Computed values

With r²SCAN+rVV10, we obtain for the (02-21) surface of Tl6SnBr8 (R-3) a surface energy per unit area of 0.23 J m-2. With r²SCAN, we obtain for the (110) facet of Li-Pd-Pt compound LiPdPt6 (#225) a surface energy per unit area of 1.91 J m-2. With r²SCAN, we obtain for the Ta-V compound Ta6V7 (#166) an atomic volume of 15.6 A^3/atom. With HSE, we obtain for LiAlO2 (lithium aluminium oxide) (#122) a total magnetic moment per atom of 0.00 μ_B/atom. Calculations on PdIn31Sb32 (palladium indium antimonide) (#215) with r²SCAN+rVV10 yield a formation energy of -0.18 eV atom⁻¹. With r²SCAN, we obtain for PdPb2 (I4/mcm) (no spin) an atomic volume of 23.6 A^3/atom. In experiments on PdPb2 (I4/mcm), the volume is 22.95 Å³/atom (diffraction). With r²SCAN, we obtain for Zn2Sc2O5 (R3m) a total magnetic moment per atom of 0.00 μ_B/atom. With r²SCAN+rVV10, we obtain for AgZn2InTe4 (silver zinc indium telluride) (#82) a D_calc of 5.86 g/cm3, a signed distance to the hull of all other phases (positive above) of 7 meV/atom and a cohesive energy of 2.82 eV atom⁻¹.